According to vdW-DF3-opt2, MgAl2Te4 (R3m) has a cell volume per atom of 31.1 Å³ per atom.

According to vdW-DF-cx, Hf2Br7 (P-1) (no spin) has a cell volume per atom of 30.8 Å³ per atom.

According to r2SCAN+rVV10, Be6Te4I3Br (I-42d) has a cell volume per atom of 25.4 Å³ per atom.

Measurements on La3Ni2B2N3 (I4/mmm) find a volume of 14.38 Å³/atom (diffraction). According to r²SCAN, La3Ni2B2N3 (I4/mmm) has a cell volume per atom of 14.1 Å³ per atom.

At the r²SCAN level, LuNiAs (F-43m) shows a cell volume per atom of 17.6 Å³ per atom.

At the r2SCAN+rVV10 level, Li2SnTe3 (C2/m) shows a cell volume per atom of 26.6 Å³ per atom.

In experiments on Nb5Si3 (I4/mcm), the volume is 15.91 Å³/atom (diffraction). According to PBE, Nb5Si3 (I4/mcm) has a cell volume per atom of 16.2 Å³ per atom.

At the HSE06 level, Th3O4NF (Imm2) shows a cell volume per atom of 14.8 Å³ per atom.

As measured, UAsTe (P4/nmm) has a volume of 25.36 Å³/atom (diffraction). According to r²SCAN, UAsTe (P4/nmm) has a cell volume per atom of 26.2 Å³ per atom.

At the r²SCAN level, Mg3PdGe4O12 (P1) shows a cell volume per atom of 10.1 Å³ per atom.

At the r²SCAN level, Mg2HfCo4B4 (I4/mmm) shows a cell volume per atom of 10.8 Å³ per atom.

At the r2SCAN+rVV10 level, PbCu2SiS4 (Ama2) shows a cell volume per atom of 19.8 Å³ per atom.

According to r2SCAN+rVV10, HfSnGeS6 (P312) has a cell volume per atom of 22.3 Å³ per atom.

At the r²SCAN level, ZrGe (Pnma) shows a cell volume per atom of 18.8 Å³ per atom.

According to PBEsol, Y2Ni2Br (P63/mmc) has a cell volume per atom of 21.0 Å³ per atom.

Experiment gives BaPtGe (P213) a volume of 25.59 Å³/atom (diffraction). According to r²SCAN, BaPtGe (P213) has a cell volume per atom of 26.1 Å³ per atom.

At the r2SCAN+rVV10 level, GaZrSe (P4/nmm) shows a cell volume per atom of 19.2 Å³ per atom.

At the r2SCAN+rVV10 level, K2Se2S (Cmc21) shows a cell volume per atom of 29.1 Å³ per atom.

According to LDA, AcNiGe3 (I4mm) has a cell volume per atom of 18.7 Å³ per atom.

According to r²SCAN, Cs2NaLaBr6 (I4/m) has a cell volume per atom of 38.7 Å³ per atom.

At the r²SCAN level, K2Ag2Ca3Br10 (C2/m) shows a cell volume per atom of 30.6 Å³ per atom.

At the r2SCAN+U level, K2CoO2 (Ibam) shows a cell volume per atom of 16.8 Å³ per atom.

In experiments on Ag2SiO3 (P212121), the volume is 13.35 Å³/atom (diffraction). According to r2SCAN+rVV10, Ag2SiO3 (P212121) has a cell volume per atom of 13.2 Å³ per atom.

According to vdW-DF-cx, HoSe3 (Cmcm) has a cell volume per atom of 22.4 Å³ per atom.

According to r²SCAN, K2NiF6 (Fm-3m) has a cell volume per atom of 14.4 Å³ per atom.

At the r²SCAN level, Zr6Nb2C7 (Fm-3m) shows a cell volume per atom of 13.3 Å³ per atom.

According to r²SCAN, Dy2Ni2Sn (Immm) has a cell volume per atom of 19.6 Å³ per atom.

According to r²SCAN, Dy2CrGeO8 (I-4m2) has a cell volume per atom of 13.2 Å³ per atom.

At the r²SCAN level, Ir3S8 (R-3) shows a cell volume per atom of 16.7 Å³ per atom.

In the lab, SnNbS2 (P63/mmc) shows a volume of 20.78 Å³/atom (diffraction). At the PBE level, SnNbS2 (P63/mmc) shows a cell volume per atom of 21.4 Å³ per atom.

According to r2SCAN+rVV10, BeGaAlTe4 (I-4) has a cell volume per atom of 28.5 Å³ per atom.

According to r2SCAN+rVV10, LiZn2GaO4 (I-4) has a cell volume per atom of 11.1 Å³ per atom.